francium cadmium iodide FrCdI3 (C2/m, #12) by DFT-PBEsol -> bulk elastic modulus 7 GPa
fcc Au by rev-vdW-DF2 -> density of states N(E) averaged over approximately EF ± 0.2 eV 0.282 states/eV per atom, mean Fermi velocity ⟨vF⟩ 13.49 10⁵ m/s
Hf2VZn (P4/mmm), neutral Zn-on-Hf antisite, 32-atom cell by DFT-r2SCAN -> mean outward NN displacement Δr around the defect -0.051 Å, largest atomic shift in the host crystal 0.132 Å
AgCu4Bi (F-43m), Pd substituting for Cu, 1 in 16 by DFT-PBEsol -> substitution energy E_sub -0.43 eV
zirconium palladium silicide ZrPd2Si2 (I4/mmm, #139), neutral N interstitial defect, pure-element reservoirs, 25-atom supercell by AM05 (remark: doubtful: it includes the strain energy of another functional's geometry) -> ΔEf 0.45 eV
W3Mo3Al2 (R32), Ge substituting for Al, 1 in 8 by HISS -> density of states N(E) averaged over approximately EF ± 0.4 eV 0.325 states/eV per atom
CaLaRh2Sn4 intermetallic (P-1, #2) by PET-OMat-S (machine-learned potential) -> mean atomic volume 23.5 Å3/atom
Ti4TaNb3Te4 (I4mm) by MACE-MPA-0 (machine-learned potential) (remark: doubtful: it includes the strain energy of another functional's geometry) -> E_mix (ref. TiNbTe and TiTaTe, both P4/nmm) -1.180 meV atom⁻¹
Pt4In7Fe intermetallic (Amm2, #38), intermediate pair by DFT-r2SCAN (remark: doubtful: the run may have ended in a false, metastable or unconverged electronic or spin state) -> E(pair) − E(isolated defects) -0.099 eV
iron palladium antimonide FePdSb4 (P2_1/c, #14), (010) face, film 9.5 angstroms in thickness by r2SCAN+rVV10 (remark: doubtful: the cells may differ in a second way, such as a distortion that only some of them made, so their differences needn't come from the stated change) -> surface energy per unit area 0.83 J/m2
Mo2Se3Te (P-1) by r2SCAN+SOC -> calculated band gap Eg 0.00 eV [expt.: Mo2Se3Te (alloy, P63/mmc): optical gap = 1.42 eV (1 layer, photoluminescence peak)]
Fe5Co4 intermetallic (I4/mmm, #139), (110) face, film 11.9 angstroms in thickness by DFT-PBEsol -> net magnetic moment μ 2.24 Bohr magnetons per atom